Calculated properties

PN2Cl5 (P1, triclinic) / SCAN+rVV10 / volume 25.4 Å^3/atom
PbNb6S16 (Amm2), at 2 GPa / PET-OMat-S (machine-learned potential) / volume 22.5 Å^3/atom
FeAsSe (P21/c, monoclinic) / AM05 / calculated energy band gap 0.56 eV [observed: band gap 0.6 eV (Arrhenius slope of resistivity)]
UAl3 (Pm-3m), +2.25% uniaxial strain along [001], other dimensions held / HSE06 (remark: not the ground state) / calculated energy band gap 0.00 eV [observed: unstrained UAl3 (Pm-3m): band gap 0 eV (a metal, no gap)]
HfCr3Al2C2 (P3m1, trigonal) / HSE06 / stiffness matrix element C33 318.7 GPa / stiffness matrix element C44 160.3 GPa / Poisson's ratio (Voigt–Reuss–Hill average) 0.205 / longitudinal wave velocity of the polycrystalline aggregate 7.264 km/s / shear sound speed (polycrystalline) 4.426 km/s / Debye temperature from elastic constants 635.7 K
MnNi5Ga4 (P4/mmm), at 5 GPa / WC / calculated energy band gap 0.00 eV
lead metastannate (P4/mbm, tetragonal) / r2SCAN / ρ_calc 9.172 g/cm^3 / average nearest-neighbor distance 2.177 Å / lattice parameter a 5.714 Å / c 4.147 Å / average Pb-site bond length (8 nearest neighbors) 2.751 Å [observed: PbSnO3 (phase not stated): density 8.1 g/cm³]
Co2PdSiO4 (Fmm2, orthorhombic), +3% equibiaxial strain in (001) / r2SCANh / maximum atom-resolved spin moment 2.625 Bohr magnetons